Within DFT (r2SCAN), RbNa(NO3)2 (I-42d) is found to have a magnetization M of 0.00 Bohr magnetons per atom.

Within r2SCAN+U, Mn2WO5 (P21/c) is found to have a magnetization M of 0.00 Bohr magnetons per atom.

Within DFT (r2SCAN), Sc8CrCo15 (R-3m) is found to have a magnetization M of 0.81 Bohr magnetons per atom.

Within r2SCAN+rVV10, tetragonal Ag2Ti(BF4)F7 (P-4, #81) is found to have a magnetization M of 0.00 Bohr magnetons per atom.

triclinic Sc3Se5 (P-1, #2) was studied in r2SCAN+rVV10, where its magnetization M equals 0.00 Bohr magnetons per atom.

cubic CsRb2As (Fm-3m, #225) was studied in DFT (r2SCAN), where its magnetization M equals 0.00 Bohr magnetons per atom.

breithauptite (NiSb) (P6_3/mmc, #194) was studied in DFT (r2SCAN), where its magnetization M equals 0.00 Bohr magnetons per atom.

Within r2SCAN+rVV10, monoclinic RuSiO5 (P2_1, #4) is found to have a magnetization M of 0.00 Bohr magnetons per atom.

Within r2SCAN+U, monoclinic FeGaO3 (C2/m, #12) is found to have a magnetization M of 0.00 Bohr magnetons per atom. Measurements on FeGaO3 (orthorhombic Pc2_1n, Pna21) find a saturation moment per atom of 0.09 μB (ceramic, 5 K, vibrating sample magnetometry).

Within DFT (r2SCAN), triclinic SrCuSb2O5 (P1, #1) is found to have a magnetization M of 0.00 Bohr magnetons per atom.

Within DFT (r2SCAN), cubic Y3TiPd4Sb4 (P-43m, #215) (remark: the magnetic order is undecided) is found to have a magnetization M of 0.00 Bohr magnetons per atom.

rhombohedral CaFeO2 (R-3m, #166) was studied in r2SCAN+U (remark: the magnetic order is undecided), where its magnetization M equals 0.00 Bohr magnetons per atom.

Within DFT (r2SCAN), tetragonal Mo2SiO6 (P4_2/mnm, #136) is found to have a magnetization M of 0.00 Bohr magnetons per atom.

orthorhombic HfNiSi (Pnma, #62) was studied in DFT (r2SCAN), where its magnetization M equals 0.00 Bohr magnetons per atom.

Within r2SCAN+U, Li2MgFe2O5 (R-3m) (remark: the magnetic order is undecided) is found to have a magnetization M of 0.03 Bohr magnetons per atom.

hexagonal Ti2FeSb3 (P6_3/mmc, #194) was studied in DFT (r2SCAN), where its magnetization M equals 0.00 Bohr magnetons per atom.

Within DFT (r2SCAN), monoclinic Sm4EuNi3C (C2/m, #12) (remark: 4f moments left out; the magnetic order is undecided) is found to have a magnetization M of 0.88 Bohr magnetons per atom.

L21 Rh2MnAl was studied in DFT (r2SCAN), where its magnetization M equals 0.00 Bohr magnetons per atom.

monoclinic TiCu3Si3 (C2/m, #12) was studied in DFT (r2SCAN), where its magnetization M equals 0.00 Bohr magnetons per atom.

Within DFT (r2SCAN), trigonal Ni12Be5AlSi6 (P3, #143) is found to have a magnetization M of 0.00 Bohr magnetons per atom.

K2Bi3Sc2TiOs3O18 (P3) was studied in hybrid DFT (HSE06), where its magnetization M equals 0.00 Bohr magnetons per atom.

CoTe2 (Pa-3) was studied in r2SCAN+rVV10, where its magnetization M equals 0.32 Bohr magnetons per atom.

hexagonal Ti2Zn3Ge (P6_3/mmc, #194) was studied in DFT (r2SCAN), where its magnetization M equals 0.00 Bohr magnetons per atom.

YNiCoO4 (P-1) was studied in r2SCAN+U, where its magnetization M equals 0.00 Bohr magnetons per atom.

cubic MoReO6 (Pn-3, #201) was studied in r2SCAN+U, where its magnetization M equals 0.00 Bohr magnetons per atom.

orthorhombic Ba2Sb2O5 (Pnma, #62) was studied in DFT (r2SCAN), where its magnetization M equals 0.00 Bohr magnetons per atom.

Within DFT (r2SCAN), orthorhombic Zn3PtO5 (Pmn2_1, #31) is found to have a magnetization M of 0.00 Bohr magnetons per atom.

Within DFT (r2SCAN), trigonal Al2MoO6 (P-31m, #162) is found to have a magnetization M of 0.00 Bohr magnetons per atom.

trigonal V2AlAs3 (P3m1, #156) was studied in r2SCAN+rVV10, where its magnetization M equals 0.00 Bohr magnetons per atom.

Within DFT (r2SCAN), hexagonal LiCo6P4 (P-6m2, #187) is found to have a magnetization M of 0.00 Bohr magnetons per atom.

Within r2SCAN+rVV10, hexagonal Sn2OS3 (P6_3mc, #186) is found to have a magnetization M of 0.00 Bohr magnetons per atom.

orthorhombic MgReN3 (Cmme, #67) was studied in DFT (r2SCAN), where its magnetization M equals 0.00 Bohr magnetons per atom.